AuCuSn2 (P-3m1, no. 164)
functional: RPBE
remark: doubtful: it includes the strain energy of another functional's geometry
energy of formation: -0.06 eV/atom

In3GaSe2S2 (P3m1, no. 156), ε_biax = +3% in the (0001) plane
functional: PBE+D3(BJ)
lattice constant a: 4.000 Å
lattice constant c: 15.82 Å
density: 4.821 g/cm³
mean distance to the nearest neighbour: 2.583 Å
shortest distance from S to its first shell of neighbours: 2.473 Å
longest distance from S to its first shell of neighbours: 2.560 Å

KLaNBr (R3m, no. 160), ε_biax = +1.6% in the (11-20) plane
functional: AM05
energy relative to the unstrained cell: 2.988 meV/atom
mean in-plane stress, positive in tension: 1.156 GPa

Sn2HfGeSi2N8 (Cm), -0.8% uniaxial strain along [001]
functional: SevenNet-0+D3(BJ) (machine-learned potential)
volume: 11.0 Å³/atom

ordered Ta0.25Nb0.75N (C2, no. 5), sheared by +0.75% between the [100] and [001] axes
functional: PBEsol
energy relative to the unstrained cell: 0.545 meV/atom
shear stress: 2.207 GPa

A7 Sb, ε_biax = -2.25% in the (10-10) plane
functional: PET-OMat-S (machine-learned potential)
volume: 31.2 Å³/atom
experimental value: unstrained Sb (R-3m): volume = 29.99 Å³/atom (78 K, diffraction)

ordered Cd0.5Zn0.5Te (Pmc21, no. 26)
functional: PET-MAD-S 1.6 (machine-learned potential)
volume: 31.7 Å³/atom

In2Ga2AlSb5 (C222, no. 21)
functional: PET-OMAD-S (machine-learned potential)
bulk modulus: 44 GPa

LaGaGe (I41md, no. 109)
functional: r2SCAN+SOC
volume: 23.4 Å³/atom

LiScF4 (R-3m)
functional: PBE
density: 3.080 g/cm³
mean distance to the nearest neighbour: 2.124 Å
lattice constant a: 3.723 Å
lattice constant c: 17.23 Å
mean distance from the Li site to its 8 nearest neighbours: 2.328 Å

galena (PbS)
functional: SCAN
volume: 26.3 Å³/atom
experimental value: volume = 25.86 Å³/atom (120 K, diffraction)

Mg2Hg2OF6 (Pmmn)
functional: HSE06@PBE
calculated band gap: 3.63 eV

Sn8C7Ge (P3m1, no. 156)
functional: LDA
remark: doubtful
density of states within about 0.4 eV of the Fermi level: 0.152 states/eV per atom

rock-salt ZnS (Fm-3m)
functional: PBE
remark: doubtful
density of states within about 0.2 eV of the Fermi level: 0.113 states/eV per atom

InB5N6 (R32, no. 155)
functional: HSE06@PBE
calculated band gap: 4.54 eV

K2MnS2 (Ibam, no. 72)
functional: MACE-MPA-0+D3(BJ) (machine-learned potential)
volume: 26.8 Å³/atom
experimental value: volume = 27.06 Å³/atom (diffraction)